First-principles data

formula  symmetry  system  functional  remark  result  expt.
Mo2Ge  I4/mmm  -  HISS  -  computed energy gap 0.00 eV  -
Ga2CO  R-3m  -  BEEF-vdW  -  computed energy gap 0.00 eV  -
CsZn4BiAs2  P4/mmm  -2% uniaxial strain along [001]  HSE06  -  elastic strain energy 1.387 meV atom⁻¹; longitudinal stress in uniaxial tension (+) or compression (−) -0.817 GPa  -
PtNbHfS6  P3m1  -  LDA (VWN)  -  average DOS within approximately ±0.2 eV of the Fermi level 0.287 states/eV per atom  -
GeS2  P63/mmc  -  optB88-vdW  doubtful: it includes the strain energy of another functional's geometry  heat of formation -0.02 eV/atom  GeS2 (P21/c): formation enthalpy -125 kJ/mol (at 298 K, by fluorine bomb calorimetry)
Cd2SeS  C2/m  -  r2SCAN  -  mass density 6.442 g cm⁻³; nearest-neighbor distance averaged over all atoms 2.727 Å; unit-cell parameter a 13.06 Å; length of lattice vector b 3.940 Å; unit cell dimension c 6.834 Å; angle β between the conventional lattice vectors a and c 100.1 deg  -
Tl2YLaS4  P2/m  -  LAK  -  CBM effective mass 1.40 m₀  -
Hg4MgSSe4  R3m  -  r²SCAN+rVV10+SOC  doubtful: it includes the strain energy of another functional's geometry  heat of formation -0.48 eV/atom  -